First-principles data

GeSb2Te4 [R3m, no. 160], 2D form, layer count 1
functional: r²SCAN+rVV10
remark: doubtful
EA: 4.16 eV

(101) Zr2Si surface [I4/mcm, no. 140], d_slab = 4.1 Å
functional: AM05
workfunction: 2.98 eV

D019 SnMg3
functional: DFT (PBE)
average DOS within approximately ±0.2 eV of the Fermi level: 0.472 states/eV per atom

Mo3TiS6Se2 [Cm, no. 8], 2D form, layer count 1
functional: PET-MAD-S 1.6+D3(BJ) (machine-learned potential)
cleavage energy: 0.44 J m⁻²

(11-20) BiKS2 surface [R-3m, no. 166], d_slab = 10.2 Å
functional: HSE06@PBE
calculated band gap Eg: 1.84 eV
experiment: BiKS2 (R-3m): optical gap 1.55 eV (at room temperature, by diffuse reflectance, on a powder)

Cd12Se9TeS2 [Cm]
functional: Stillinger-Weber (force field)
Hill-averaged shear modulus GH: 31.45 GPa
E_VRH: 78.95 GPa
highest zone-center phonon frequency of the computed cell: 348.3 cm-1
mixing enthalpy with respect to Cm Cd4Se3Te and Cm Cd4Se3S: -1.294 meV atom⁻¹
VRH Poisson's ratio: 0.255
aggregate compressional wave velocity VP: 4.121 km s⁻¹

ordered Sn0.5Ge0.5S0.5Se1.5, 2D form
functional: LAK
remark: doubtful
EA: 5.33 eV

ZrHf2Se5Te [P3m1, no. 156], point defect Sb_Te, 1 of 4 replaced
functional: r²SCAN+rVV10
average DOS within approximately ±0.4 eV of the Fermi level: 0.162 states/eV per atom

WNbTe4 [Pmn21, no. 31]
functional: DFT (LDA)
average DOS within approximately ±0.4 eV of the Fermi level: 0.372 states/eV per atom

(110) CuP2 surface [P21/c, no. 14], d_slab = 3.5 Å
functional: r²SCAN+D3(BJ)
EA: 4.55 eV

ordered Zr0.5Ti0.5O2 [I-4m2, no. 119]
functional: DFT (r2SCAN)
calculated band gap Eg: 2.59 eV
experiment: Zr0.5Ti0.5O2 (alloy, Pbcn): band gap 3.65 eV (diffuse reflectance at room temperature)

Ni2Cu3 [C2/m], (100) surface, 10.8 Å film
functional: DFT (PBEsol)
surface energy per unit area: 2.40 J m⁻²